| formula | symmetry | system | observed | theory | remark | calculated band gap [eV] |
|---|---|---|---|---|---|---|
| Sc$_2$GaN$_3$ | C2/c | lattice parameters set to Sc$_2$InN$_3$ values | - | DD-r²SCANH | - | 2.1 |
| ordered Ga$_{0.5}$Al$_{0.5}$As$_{0.5}$Sb$_{0.5}$ | P3m1 | - | - | HSE06 hybrid DFT | - | 0.9 |
| Mg$_2$CoSn | P6$_3$/mmc | - | - | HSE06 hybrid DFT | - | 0.0 |
| Zr$_2$ZnGa$_3$ | R-3m | - | - | HSE06 hybrid DFT | - | 0.0 |
| ScBiO$_3$ | Cc | - | - | HISS+SOC | - | 4.0 |
| ordered Sc$_{0.25}$Al$_{0.75}$N | Amm2 | +2% (010) biaxial strain, out-of-plane dimension fixed | - | GW (G₀W₀@HSE06) | - | 4.5 |
| Ba$_2$NH | P-3m1 | - | - | r2SCAN meta-GGA | - | 1.8 |
| HfSSe | P3m1 | (0001) plane strained biaxially by -3% | - | GW (G₀W₀@r²SCAN) | - | 1.1 |
| ordered NaAlS$_{1.5}$Te$_{0.5}$ | C2 | - | - | DD-PBE0 | - | 4.6 |
| CaMnSe$_2$O$_8$ | C2/m | - | - | HSE06 hybrid DFT | - | 4.1 |
| Ga$_2$Al$_5$As$_5$P$_2$ | R3m | - | - | RS-DDH | - | 2.1 |
| HgAs$_2$ | Pna2$_1$ | - | - | r2SCAN meta-GGA | - | 0.7 |
| HfVCN | Pmn2$_1$ | - | - | HSE06 hybrid DFT | - | 0.0 |
| Pb2CdSe2Te | P-3m1 | - | - | rSCAN | - | 0.7 |
| CaThI2Br4 | C2 | - | - | DD-r²SCANH+SOC | - | 5.2 |
| ordered Mg$_{0.25}$Zn$_{0.75}$S | R3m | - | Mg0.25Zn0.75S (alloy, P63mc): band gap 3.95 eV (film, 300 K, optical transmission) | DFT (PBEsol) | - | 2.2 |
| LuCN$_2$F | Cmcm | lattice parameters set to LaCN$_2$F values | - | DFT (PBEsol) | - | 3.2 |
| LiLa$_2$AuO$_2$Se$_2$ | P-4m2 | (001) plane strained biaxially by +0.8% | - | HSE06 hybrid DFT | - | 2.1 |
| Pt$_2$Si | P4/nmm | - | - | DFT-LDA | - | 0.0 |
| AuCu3-type YTl3 | Pm-3m | - | band gap 0 eV (L1_2, a metal, no gap) | vdW-DF3-opt2 | - | 0.0 |
| AlGaSe$_5$ | I-4 | - | - | HSE12s | - | 2.4 |
| LaAuOSe | P4/nmm | - | - | r²SCAN+D3(BJ) | - | 0.8 |
| chalcopyrite CdSiAs$_2$ | - | (100) plane strained biaxially by -1% | unstrained CdSiAs2 (I-42d): band gap 1.55 eV | mBEEF | - | 1.2 |
| ordered Ta$_{0.5}$Nb$_{0.5}$As$_{0.5}$P$_{0.5}$ | Pc | +1.5% (010) biaxial strain, out-of-plane dimension fixed | - | mBJ | - | 0.0 |
| CaO | - | (111) plane strained biaxially by -2% | unstrained CaO (Fm-3m): band gap 7.0 eV | r2SCAN meta-GGA | - | 4.1 |
| Hf$_4$InC$_2$Se | P-6m2 | - | - | AM05 | - | 0.0 |
| SrZnW$_2$O$_8$ | I-4 | - | - | DD-r²SCANH | - | 5.3 |
| RbAuSe | Cmcm | lattice parameters set to CsAuSe values | - | HSE06 hybrid DFT | - | 2.6 |
| MnPtCl6 | R-3 | - | - | r2SCAN meta-GGA | doubtful: two programs disagree under PBEsol | 1.4 |
| AgHg$_2$AlSe$_2$S$_2$ | Cm | - | - | HISS | - | 1.3 |
| RbLiCdO$_2$ | C2/m | - | - | HSE06 hybrid DFT | - | 2.6 |
| ordered KMg$_{0.5}$Cd$_{0.5}$As | P-4m2 | - | - | PBEsol+D3(BJ) | - | 0.8 |